* Fe₂HgSb₄Zn (#164): PBEsol magnetic moment 0.28 μB/atom
* CNNb₂ (#74): PBEsol density of states within about 0.4 eV of the Fermi level 0.367 states/eV per atom, energy relative to the P4/mmm order -13.83 meV/atom
* Al₈AsP₇ (#160), +1.5% biaxial strain in the (0001) plane: PBE hole mass (harmonic mean over directions) 0.416 m_e, energy relative to the unstrained cell 5.126 meV/atom, mean in-plane stress, positive in tension 2.579 GPa
* AsGaIn₂Sb₂ (#156): optB88-vdW (remark: doubtful) shear modulus (Hill average) 19.17 GPa, Young's modulus (Hill average) 49.80 GPa, elastic constant C11 68.02 GPa, elastic constant C12 32.74 GPa, elastic constant C13 22.82 GPa, elastic constant C33 78.84 GPa
* Ga₃SSe₂ (#8): PBE+D3(BJ) volume 23.5 Å³/atom
* Cl₂Ti (#164), at 0.5 GPa: optB88-vdW (remark: doubtful) magnetic moment 0.06 μB/atom
* kesterite Cu2ZnSnSe4 (I-4), +1% biaxial strain in the (100) plane: SevenNet-0 (machine-learned potential) volume 24.1 Å³/atom [experiment: unstrained Cu2ZnSnSe4 (I-42m): volume = 22.93 Å³/atom (diffraction)]
* GeHf₂SiTe₂ (#115), +1% biaxial strain in the (001) plane: PBEsol lattice constant a 3.738 Å, mean distance to the nearest neighbour 2.783 Å, shortest distance from Si to its first shell of neighbours 2.643 Å, longest distance from Si to its first shell of neighbours 2.804 Å
* AsCuIrSb (#156): PET-OMat-S (machine-learned potential) formation energy -0.07 eV/atom
* MoNbS₂Se₂ (#156): GFN1-xTB (tight binding) (remark: doubtful: it relaxed to a cell whose proportions differ from the given one's by over 8%) volume 17.6 Å³/atom
* Al, -3.6% biaxial strain in the (110) plane: MEAM (force field) energy relative to the unstrained cell 16.47 meV/atom, mean in-plane stress, positive in tension -4.373 GPa
* HfTiSe4 (Cmmm): PET-OMat-S (machine-learned potential) volume 24.7 Å³/atom
* NaInH4 (R-3m): PBE formation energy 0.25 eV/atom
* AlGaSb₂ (#156): PBEsol volume 28.8 Å³/atom
* AgCuO (#216): AM05 (remark: doubtful) density of states within about 0.2 eV of the Fermi level 0.817 states/eV per atom
* GaInN₂ (#123), at 5 GPa: PBEsol (remark: doubtful) density of states within about 0.2 eV of the Fermi level 0.095 states/eV per atom
* PtNi7Ge7Si (Cm), -0.8% biaxial strain in the (001) plane: PBEsol volume 13.3 Å³/atom
* In₂S₃ (#9): r²SCAN+rVV10 hole mass (harmonic mean over directions) 0.668 m_e
* BiSb₃Se₄Te₂ (#6): PBE+D3 volume 30.1 Å³/atom
* CoSbO3 (P4mm), +1.6% biaxial strain in the (001) plane: rev-vdW-DF2 strain normal to the (001) plane -1.493 %
* Co₉Ni₂Pt (#123), +4.5% biaxial strain in the (001) plane, other dimensions held: PBEsol (remark: doubtful) energy relative to the unstrained cell 62.21 meV/atom
* simple cubic Sb: PBEsol density of states within about 0.2 eV of the Fermi level 0.477 states/eV per atom, mean Fermi velocity 15.99 10⁵ m/s
* Cl₆CsPtRb (#216), at 4 GPa: PBEsol hole mass (harmonic mean over directions) 2.412 m_e
* Pb₄Se₅Sn (#139), -1.6% uniaxial strain along [001]: PBE energy relative to the unstrained cell 2.953 meV/atom, uniaxial stress, positive in tension -2.034 GPa